Simulation summary

ZnCdP2S6 (space group C2), 2D slab, 2-layer by DFT-HSE06 -> ionization energy 6.81 eV
Re2Zr (space group P63/mmc), neutral rhenium vacancy (VRe) (site 2 of 2), Zr-rich environment, 36 atoms per supercell by DFT-PBEsol (remark: doubtful: it includes the strain energy of another functional's geometry) -> defect formation energy 3.23 eV
(0001) β-tin(IV) nitride surface, thickness t = 6.9 Å by DFT-PBE -> ionization energy 5.81 eV; vs measured: Sn3N4 (Fd-3m): ionisation energy 5.9 eV (film)
In2Au2CuAg3 (space group Pmm2) by PW91 (remark: doubtful: it includes the strain energy of another functional's geometry) -> energy of mixing ΔE_mix (reference states: Ag3Cu3In2 and Ag3Au3In2, both in space group Pmm2) -14.93 meV per atom
austenite (elemental iron), (001)-oriented surface, thickness t = 3.5 Å by DFT-PBEsol (remark: not the ground state; doubtful: it includes the strain energy of another functional's geometry) -> γ_surf 2.82 J m⁻²; vs measured: Fe (fcc, Fm-3m): mean surface energy 2.2 J/m²
Ga4PAs3 (space group Cm), (010) surface, 6.0 Å film by DFT-PBEsol -> ionization energy 5.12 eV
(10-10) Bi2LaLi3 surface (space group P-3m1), thickness t = 16.2 Å by DFT-PBEsol -> ionization energy 3.75 eV
SnSi7Ge8 (space group P1), neutral silicon vacancy (VSi) (site 6 of 7), 32-atom supercell, elemental reference states by PET-OMat-S (machine-learned potential) -> defect formation energy 2.23 eV
(010) MoW surface (space group Cmmm), thickness t = 6.7 Å by DFT-PBEsol -> electronic DOS in a window of about ±0.2 eV centered on the Fermi energy 0.835 states/eV per atom
Cr2SeTe (space group P4mm), 2D slab, 3-layer by rev-vdW-DF2 (remark: doubtful) -> workfunction 4.03 eV
(11-20) CoPdOSe surface (space group R3m), thickness t = 6.3 Å by DFT-PBE -> γ_surf 0.51 J m⁻²
ZrS2, neutral S vacancy in a sheet, 36-atom cell, S-rich by SevenNet-0+D3(BJ) (machine-learned potential) -> defect formation energy 2.30 eV
In3GaSe2S2 (space group P3m1), neutral In interstitial, 32-atom cell by PBE+D3(BJ) -> displacement d_max of the most displaced host atom 2.513 Å
(001) platinum digermanide surface (space group Pnnm), thickness t = 4.4 Å by DFT-r2SCAN (remark: doubtful) -> electronic DOS in a window of about ±0.2 eV centered on the Fermi energy 0.408 states/eV per atom
L21 AlCo2Cr by DFT-PBEsol -> net magnetic moment μ 0.75 μ_B/atom; vs measured: saturation moment per atom 0.388 μB (at 4.2 or 5 K)
(11-20) NbTaLi2O6 surface (space group R-3), thickness t = 5.2 Å by DFT-r2SCAN -> ionization energy 7.19 eV
(11-20) NbVC2 surface (space group P-6m2), thickness t = 9.1 Å by DFT-r2SCAN -> electronic DOS in a window of about ±0.2 eV centered on the Fermi energy 0.591 states/eV per atom
HfZrBr8 (space group P2) by PET-OMAD-S+D3(BJ) (machine-learned potential) -> bulk elastic modulus 15 GPa
(100) SnSi2Ge3 surface (space group I-4m2), hydrogen-terminated film, 4.1 Å thick by HSE06@PBE -> calculated minimum direct energy gap 2.123 eV
(010) GaIn2Sb2As surface (space group Cm), thickness t = 6.7 Å by DFT-PBEsol -> calculated bandgap 0.37 eV
(10-10) alpha-disodium disulfide surface (space group P-62m), thickness t = 11.0 Å by PBE0@PBE -> electron affinity 2.59 eV
ZrHfS3Te, 2D slab by DFT-PBEsol (remark: doubtful) -> electron affinity 4.98 eV
BiSb3Se6 (space group R3m) by SCAN (remark: doubtful: it includes the strain energy of another functional's geometry) -> E_form -0.25 eV atom⁻¹
germanium(IV) nitride (space group P31c), neutral nitrogen vacancy (VN) (site 4 of 4), 28 atoms/cell by DFT-PBE (remark: doubtful: the moment doesn't fit the electron count, so bands are partly filled on this k-mesh) -> total spin magnetic moment of the cell 0.552 Bohr magnetons, largest single-site spin moment (m_max) 0.045 Bohr magnetons
dipotassium monofluorophosphate (space group Pnma), neutral potassium vacancy (VK) (7-fold site), 28-atom supercell, elemental reference states by DFT-r2SCAN -> defect formation energy 5.55 eV
(100) PrSbTe surface (space group P4/nmm), thickness t = 4.4 Å by DFT-PBE -> mean nearest-neighbour distance 3.034 Å, separation of the film's two opposite outermost atomic planes 3.741 Å, shortest interatomic contact 2.945 Å
Al2SeS (space group R3m), 2D slab, 1-layer slab by CHGNet 0.3.0+D3(BJ) (machine-learned potential) -> cleavage energy Ecl 0.59 J m⁻²
Zr2TaC (space group P63/mmc), neutral Ta interstitial, 32-atom cell, from the pure elements by DFT-r2SCAN -> defect formation energy 1.72 eV
(110) Ag2Sr surface (space group Imma), thickness t = 6.0 Å by DFT-PBE (remark: doubtful: it includes the strain energy of another functional's geometry) -> γ_surf 0.87 J m⁻²
(11-20) CoIrRu surface (space group P3m1), thickness t = 3.9 Å by DFT (LDA) -> spin polarization P close to the Fermi level -13.52 %, largest single-site spin moment (m_max) 1.361 Bohr magnetons
FeCoNi (space group Imm2), (100) surface, 4.9 Å film by EAM (force field) -> γ_surf 2.02 J m⁻²
MoW3 (space group Cmmm), chromium at the molybdenum position (CrMo), 11.1% Cr doping by DFT-PBE -> lattice parameter along the a axis 3.173 Å, b 4.480 Å, lattice parameter c 8.979 Å, average nearest-neighbor distance at the 8-coordinate dopant site 2.721 Å, relative change in volume per atom -0.631 %